compound; symmetry; case; method; result; measured
Si2GeSn; Fmm2; -; r2SCAN; "unit-cell edge length a 4.050 Å; cell parameter along the b axis 9.707 Å; lattice parameter c 10.33 Å; ρ 4.047 g cm⁻³; mean NN distance 2.448 Å; shortest Sn nearest-neighbour distance 2.591 Å"; -
monoclinic CsTlIn2I4; P2/m; uniaxial strain ∥ [010]: -0.5%; r2SCAN; "unit-cell edge length a 8.843 Å; cell parameter along the b axis 5.063 Å; lattice parameter c 8.858 Å; ρ 4.762 g cm⁻³; mean NN distance 3.538 Å; shortest In nearest-neighbour distance 3.468 Å"; -
rhombohedral ordered Mg0.5Hg0.5O; R-3m; under an applied pressure of 8 GPa; HSE06; "unit-cell edge length a 3.115 Å; lattice parameter c 17.92 Å; ρ 8.498 g cm⁻³; shortest Mg nearest-neighbour distance 2.069 Å; first-shell Mg bond distance (max.) 2.069 Å; (V − V0)/V0 -6.984 %"; -
monoclinic Li3BrICl; Cc; ε_biax = +0.75% in the (100) plane; r2SCAN; "unit-cell edge length a 7.231 Å; cell parameter along the b axis 12.61 Å; lattice parameter c 7.280 Å; ρ 2.799 g cm⁻³; mean NN distance 2.476 Å; shortest Li nearest-neighbour distance 2.376 Å"; -
tetragonal Ti4ZrN4; I4/m; ε_biax = -1.5% in the (001) plane; r2SCAN; "unit-cell edge length a 6.771 Å; lattice parameter c 4.255 Å; ρ 5.767 g cm⁻³; mean NN distance 2.058 Å; shortest Ti nearest-neighbour distance 2.039 Å; first-shell Ti bond distance (max.) 2.128 Å"; -
tetragonal Mg2SiTe4; I-42m; -; r2SCAN; "unit-cell edge length a 6.636 Å; lattice parameter c 11.04 Å; ρ 4.010 g cm⁻³; mean NN distance 2.602 Å"; -
trigonal Ba3SrTa2O9; P-3m1; -; HSE06; "unit-cell edge length a 5.943 Å; lattice parameter c 7.625 Å; ρ 7.158 g cm⁻³; mean NN distance 2.172 Å"; a = 5.95, c = 7.47 Å (powder)
monoclinic In2Al2N3As; Pm; ε_biax = -3% in the (001) plane; r2SCAN; "unit-cell edge length a 5.727 Å; cell parameter along the b axis 3.267 Å; lattice parameter c 6.327 Å; ρ 5.626 g cm⁻³; mean NN distance 2.024 Å; shortest Al nearest-neighbour distance 1.870 Å"; -
trigonal ordered Sc0.25In0.5Ga0.25N; P3m1; -; r2SCAN; "unit-cell edge length a 3.445 Å; lattice parameter c 11.09 Å; ρ 5.834 g cm⁻³; mean NN distance 2.057 Å"; -
monoclinic Co2NiSi3P6; C2; ε_biax = -1.2% in the (010) plane; r2SCAN; "unit-cell edge length a 11.66 Å; cell parameter along the b axis 5.049 Å; lattice parameter c 7.219 Å; ρ 3.767 g cm⁻³; mean NN distance 2.172 Å; shortest Ni nearest-neighbour distance 2.173 Å"; -
Bi2GeO5; Cmc21; +3% biaxial strain in the (001) plane; r2SCAN; "unit-cell edge length a 16.19 Å; cell parameter along the b axis 5.684 Å; lattice parameter c 5.353 Å; ρ 7.691 g cm⁻³; mean NN distance 1.957 Å; shortest O nearest-neighbour distance 1.744 Å"; Bi2GeO5 (Cmc21): a = 15.667, b = 5.493, c = 5.376 Å (diffraction, on the paper's own axes)
rhombohedral Sc2Co3Ga; R-3m; uniaxial strain ∥ [1-100]: +1%; r2SCAN; "unit-cell edge length a 5.040 Å; lattice parameter c 11.46 Å; ρ 6.691 g cm⁻³; mean NN distance 2.526 Å; shortest Ga nearest-neighbour distance 2.398 Å; first-shell Ga bond distance (max.) 2.398 Å"; -